DFT results

Crystal  Space group  Theory  Remark  Result  measured
BF7KSb  P6_3  DFT-PBE  -  formation energy -2.71 eV per atom  -
N5Nb2V  Cmcm  DFT (r2SCAN)  -  volume 12.1 Å³ per atom  -
FeSbSe  P2_1/c  hybrid DFT (HSE06)  -  theoretical least direct gap 1.43 eV  -
SiTe6Y3  P2/m  r2SCAN+rVV10  -  density 5.19 g/cm³; energy above competing phases 7 meV/atom; cohesive energy 4.57 eV/atom  -
ClFeI5Th  P1  r2SCAN+U  the magnetic order is undecided  largest atomic moment 3.61 μB; magnetisation 0.13 T; lead of parallel spins over the best other order 0.0 meV per magnetic atom  -
BeNbSi  P6_3/mmc  DFT (r2SCAN)  -  net magnetic moment 0.00 μB per atom  -
Be2Mn  P6_3/mmc  r2SCAN, by a search for non-collinear orders  -  net moment with spins free to turn 0.00 μB per formula unit  -
spinel manganese dioxide  -  r2SCAN+U  -  largest atomic moment 2.70 μB; lead of parallel spins over the best other order 5 meV per magnetic atom  MnO2 (P42/mnm): ordered moment = 2.34 μB (for Mn)
Cr5CsSe8  C2/m  DFT (r2SCAN)  the magnetic order is undecided  lead of parallel spins over the best other order 3 meV per magnetic atom  -
R-Nb2O5  C2/m  hybrid DFT (HSE06)  -  theoretical least direct gap 4.44 eV  Nb2O5 (orthorhombic, Pbam): band gap = 3.5 eV
Br13Mn7  P3  r2SCAN+U+rVV10  -  net magnetic moment 1.20 μB per atom  -
Be3Rh2  I4/mmm  the RPA on formation and cohesion (on PBEsol's orbitals)  -  formation energy by the RPA -0.58 eV per atom; cohesive energy by the RPA 4.66 eV per atom  -